Within HSEsol, LiTaO2 in P63/mmc, hexagonal is found to have a volume of 9 Å3/atom.

Li4SiB in R-3m was studied in GGA-PBE, where its enthalpy of formation equals -0.1 eV/atom.

Within r2SCAN meta-GGA, La2ScMoO6 in P21/c, monoclinic is found to have a D_calc of 6.44 g/cm³, a formation energy with respect to competing phases of 39 meV/atom and a cohesive energy of 6.78 eV/atom.

Li4SbS2Br3 in C2/m, monoclinic was studied in r²SCAN+D4, where its enthalpy of formation equals -1.3 eV/atom.

Within r2SCAN meta-GGA, AgZn2(PO4)2 in Pmna, orthorhombic is found to have an enthalpy of formation of -1.8 eV/atom.

Within r²SCANh, MnTcBr6 in P-31m, trigonal is found to have a calculated direct gap Eg^dir of 2.16 eV and a D_calc of 4.13 g/cm³.

Within GGA-PBE, Ni2PdPt in I4/mmm is found to have a total magnetic moment per atom of 0.5 μB per atom.

NaMoSi2O6 in C2/c, monoclinic was studied in HSE06 hybrid DFT, where its calculated E_gap equals 4.0 eV.

Within r2SCAN meta-GGA, TaNiP in Pnma is found to have a total magnetic moment per atom of 0.0 μB per atom.

Within GGA-PBE, SrIr4B4 in P42/n, tetragonal is found to have an enthalpy of formation of -0.5 eV/atom.

Within r2SCAN meta-GGA, SrCoGe in Pnma, orthorhombic is found to have a volume of 24 Å3/atom.

Within r²SCAN+U, MgNi3O4 in Pm-3m is found to have an enthalpy of formation of -1.7 eV/atom.

Within r²SCAN+rVV10, Au2O(PO4) in P-1, triclinic is found to have a volume of 16 Å3/atom.

Within r2SCAN meta-GGA, LuMn2Si2C in P4/mmm, tetragonal is found to have a D_calc of 7.36 g/cm³, a formation energy with respect to competing phases of 93 meV/atom, a cohesive energy of 5.04 eV/atom and a N(EF) of 0.33 per eV per atom.

IrAu3Be2 in P4/mmm was studied in r2SCAN meta-GGA, where its bulk modulus B equals 175 GPa.

YCu3S3 in R-3, rhombohedral was studied in r2SCAN meta-GGA, where its enthalpy of formation equals -1.0 eV/atom.

Rb2PtTe2 in Immm, orthorhombic was studied in GGA-PBE, where its total magnetic moment per atom equals 0.0 μB per atom.

Tl3Fe5O10 in R3, rhombohedral was studied in r²SCAN+U, where its volume equals 13 Å3/atom.

Within r²SCAN+U+rVV10, CsNiClF2 in Ama2, orthorhombic (remark: the magnetic order is undecided) is found to have a max. atomic moment of 1.70 μ_B, a saturation magnetization of 0.22 T and a FM stabilisation energy against the most favourable competing order of 0.0 meV per magnetic atom.

Rb2U3O10 in I4/mmm, tetragonal was studied in r2SCAN meta-GGA, where its D_calc equals 7.55 g/cm³, its formation energy with respect to competing phases equals 146 meV/atom and its cohesive energy equals 6.05 eV/atom.

Within r²SCAN+rVV10, NbMoS2Br2 in Imm2, orthorhombic is found to have a max. atomic moment of 0.35 μ_B, a saturation magnetization of 0.00 T and a FM stabilisation energy against the most favourable competing order of -3 meV per magnetic atom.

BaCu3O4 in P4/mmm, tetragonal was studied in r2SCAN meta-GGA, where its volume equals 15 Å3/atom. As measured, BaCu3O4 (Cmmm) has a volume of 14.80 Å³/atom (diffraction).

cadmium diarsenide in I4122, tetragonal was studied in HSE06 hybrid DFT, where its calculated E_gap equals 0.9 eV. Experimentally, it has a band gap of 1.0 eV (approximate value, crystalline).

Within r2SCAN meta-GGA, Ce2GdTh5 in I4mm, tetragonal is found to have a D_calc of 10.48 g/cm³, a formation energy with respect to competing phases of 46 meV/atom, a cohesive energy of 5.16 eV/atom and a N(EF) of 1.51 per eV per atom.

RhPS in Pmn21, orthorhombic was studied in GGA-PBE, where its enthalpy of formation equals -0.7 eV/atom.

Within r²SCAN+U, NiWO4 in P-421m is found to have a volume of 11 Å3/atom. As measured, NiWO4 (P2/c) has a volume of 10.65 Å³/atom (diffraction).

FeSb2O6 in P1, triclinic was studied in HSE06 hybrid DFT, where its Eg (HSE06) equals 0.49 eV.

Within HSE06 hybrid DFT, Rb2AgPS4 in P-1, triclinic is found to have a calculated direct gap Eg^dir of 3.52 eV. Measurements on Rb2AgPS4 (P-1) find a band gap of 2.6 eV (298 K, diffuse reflectance).

Within r2SCAN meta-GGA, VMo2P3 in P63/mmc is found to have a G of 145 GPa and an elastic modulus (E) of 354 GPa.

Within GGA-PBE, Nb5Rh2Pt in Pmm2, orthorhombic is found to have an enthalpy of formation of -0.4 eV/atom.

Cs5SbS4 in P1, triclinic was studied in r²SCAN+rVV10, where its enthalpy of formation equals -1.1 eV/atom.

Within r2SCAN meta-GGA, Mn2Co5Sb in R-3m, rhombohedral is found to have a total magnetic moment per atom of 1.9 μB per atom.